Calculated properties

| formula | space group | case | theory | remark | result | observed |
|---|---|---|---|---|---|---|
| alpha-TiCl3 | R-3, no. 148 | 2D form, 1 monolayer | PBE+D3(BJ) | - | cleavage energy E_cl 0.2 J/m^2 | - |
| Ge3Si | P3m1 | P substituting for Ge (site 5 of 6), 1 in 24 | SevenNet-l3i5 (machine-learned potential) | - | ΔE_sub 0.1 eV | - |
| Ni3Sn4 | C2/m | (001) surface, 9.9 Å film | PET-OMat-S (machine-learned potential) | - | surface energy γ 0.8 J/m^2 | - |
| B2 GaCo | - | - | DFT (PBE) | - | volume per atom 12 A^3/atom | volume 11.98 Å³/atom (diffraction) |
| hcp In | P63/mmc, no. 194 | Cd at a substitutional site (Cd_{In}), 4.17% Cd-doped | DFT (PBEsol) | - | density of states within about 0.4 eV of the Fermi energy 0.472 states/eV per atom | - |
| Ta2Se5 | Pmmn, no. 59 | 2D form, 2-layer | r2SCAN+rVV10 | - | m_e* 0.37 m_e | - |
| InAlPAs | Pmm2, no. 25 | - | HSEsol | - | calculated VBM–CBM gap 1.2 eV | - |
| (010) YScInN3 surface | Imm2, no. 44 | film 9.5 angstroms in thickness | DFT (PBE) | - | valence band maximum below the vacuum level 3.9 eV | - |
| PbSi4C5 | R3m, no. 160 | neutral Pb on the Si site (Pb_{Si}) (site 4 of 4), 30-atom cell, chemical potentials of the pure elements | LAK | doubtful: it includes the strain energy of another functional's geometry | defect formation energy 4.1 eV | - |
| Rh | Fm-3m, no. 225 | - | DFT (PBEsol) | - | volume per atom 14 A^3/atom | volume 13.75 Å³/atom (diffraction) |
| Ru2GeSi | P21 | - | r2SCAN meta-GGA | doubtful: it includes the strain energy of another functional's geometry | ΔH_f -0.4 eV atom⁻¹ | - |
| Mg5AlZn2 | Amm2, no. 38 | - | SevenNet-l3i5 (machine-learned potential) | doubtful: the cell and its end members may not have kept one structure | mixing enthalpy with respect to Amm2 Mg5Al3 and Amm2 Mg5Zn3 -2.571 meV atom⁻¹ | - |
| (010) AgInSn surface | Cm, no. 8 | film 4.3 angstroms in thickness | DFT (PBE) | doubtful | density of states within about 0.2 eV of the Fermi energy 0.590 states/eV per atom | - |
| SnGe9 | R3m, no. 160 | neutral Sn on the Ge site (Sn_{Ge}) (site 3 of 9), 30-atom supercell | GFN1-xTB (tight binding) | - | density of states within about 0.4 eV of the Fermi energy 0.077 states/eV per atom | - |
| (110) tetragonal LaVO4 surface | I41/amd, no. 141 | film 10.5 angstroms in thickness | HSE06 hybrid DFT | - | EA 3.8 eV | - |
| (10-10) SnPb2Si3Ge6 surface | P31m, no. 157 | film 12.4 angstroms in thickness | DFT (PBEsol) | - | E_vac − E_F 4.0 eV | - |